Calculated properties

Within PBE+D3(BJ), beta-molybdenum ditelluride is found to have a volume of 24 Å³ per atom. Experimentally, MoTe2 (P63/mmc) has a volume of 24.96 Å³/atom (diffraction).

Hf3Ni2Si3 (Cmcm) (+0.8% isotropic strain within the (010) plane) was studied in DFT-r2SCAN, where its longest distance from Ni to its first shell of neighbours equals 2.391 Å and its strain normal to the (010) plane equals -0.739 %.

cubic SrRuO3 (Pm-3m) was studied in DFT (LDA), where its net moment equals 0.1 μB per atom. In experiments on SrRuO3 (orthorhombic perovskite, Pnma), the saturation moment per atom is 0.28 μB.

Ge4PbSi3 (Cm) was studied in DFT-r2SCAN, where its mean distance from the Pb site to its 4 nearest neighbours equals 2.629 Å.

Within DFT-PBE, Fe2HF (P-4m2) (at 6 GPa) is found to have a lattice constant a of 2.584 Å, a lattice constant c of 5.510 Å, a density of 5.944 g/cm³, a mean distance to the nearest neighbour of 1.784 Å and a mean distance from the Fe site to its 2 nearest neighbours of 1.667 Å.

N8Nb7Ti (P2/m) was studied in DFT (LDA), where its energy of formation equals -1.8 eV per atom.

Within DFT-PBEsol, ordered LiTa0.5Nb0.5O3 (R3) (-1% isotropic strain within the (0001) plane) (remark: doubtful) is found to have a mean electron mass of 3.12 electron masses.

Within DFT-r2SCAN, MoSi2-type Al2Os (-1.6% isotropic strain within the (001) plane) is found to have an energy relative to the unstrained cell of 9.132 meV/atom and a mean in-plane stress, positive in tension of -6.759 GPa.

aluminum antimonide (Pmmn) (-1.6% isotropic strain within the (100) plane) was studied in DFT-PBEsol (remark: without LO-TO splitting), where its top optical phonon equals 240 cm⁻¹. Experimentally, unstrained AlSb (F-43m) has a highest zone-centre phonon of 319 cm⁻¹ (infrared reststrahlen reflectivity).

Within PBE+U, CuGaSn2O6 (R3) (remark: doubtful) is found to have a density of states within about 0.2 eV of the Fermi level of 0.068 states/eV per atom.

FeMnNi6 (P4/mmm) was studied in DFT-PBEsol, where its lattice constant a equals 3.496 Å, its lattice constant c equals 14.03 Å, its density equals 8.965 g/cm³, its mean distance to the nearest neighbour equals 2.461 Å, its shortest distance from Mn to its first shell of neighbours equals 2.472 Å and its longest distance from Mn to its first shell of neighbours equals 2.503 Å.

Within SevenNet-0 (machine-learned potential), NiPdRu2Si4 (Pm) is found to have a volume of 14 Å³ per atom.

A 2D slab of gallium(II) sulfide (uniaxial strain of +1.6% parallel to the shortest primitive vector) was studied in HSE06@PBE, where its computed smallest direct gap equals 3.512 eV.

Within DFT (LDA), ordered Al0.5In0.5P0.5As0.5 (R3m) (+0.8% isotropic strain within the (11-20) plane) is found to have a hole mass (harmonic mean over directions) of 0.177 m_e and a mean in-plane stress, positive in tension of 1.151 GPa.

1T-ZrSe2 (P-3m1) (on the lattice of SnSe2) was studied in DFT-PBE, where its computed band gap equals 0.2 eV. Experiment gives unstrained ZrSe2 (1T, P-3m1) a band gap of 1.1 eV.

ordered Mg0.5Cd0.5Te (P3m1) (+0.75% isotropic strain within the (0001) plane) was studied in DFT-PBEsol, where its lowest optical phonon at the zone centre (negative if imaginary) equals 31.37 cm⁻¹.

AlFeNi3Pd3 (P-4m2) was studied in PET-OMat-S (machine-learned potential), where its volume equals 13 Å³ per atom.

Within MACE-MPA-0 (machine-learned potential), Pb2SiSe4 (P21/c) (+2% uniaxial strain along [001]) is found to have an energy relative to the unstrained cell of 0.594 meV/atom and a uniaxial stress, positive in tension of 0.296 GPa.

Within DFT-PBEsol, FeNiO2 (C2/m) is found to have a volume of 9 Å³ per atom.

B2CoTa (Pnma) was studied in DFT-PBE, where its lattice constant a equals 5.956 Å, its lattice constant b equals 3.144 Å and its lattice constant c equals 8.166 Å. Experiment gives B2CoTa (Pnma) a = 6.007 Å (quoted experiment, on the paper's own axes).

Within GW (G0W0 from PBE), ordered Ge0.25Si0.75 (R3m) is found to have a computed band gap of 1.0 eV.

Within DFT (LDA), Ge3Sn4 (C2/m) is found to have a density of states within about 0.2 eV of the Fermi level of 0.460 states/eV per atom.

C3Si5 (P-43m) (+1.5% isotropic strain within the (001) plane) was studied in PET-OMat-S (machine-learned potential), where its energy relative to the unstrained cell equals 5.540 meV/atom and its mean in-plane stress, positive in tension equals 4.528 GPa.

Within DFT (LDA), MoTe4Ti (P-6m2) (strained +3% in shear between [11-20] and [0001]) is found to have a density of states within about 0.2 eV of the Fermi level of 0.359 states/eV per atom, an energy relative to the unstrained cell of 1.331 meV/atom and a shear stress of 0.551 GPa.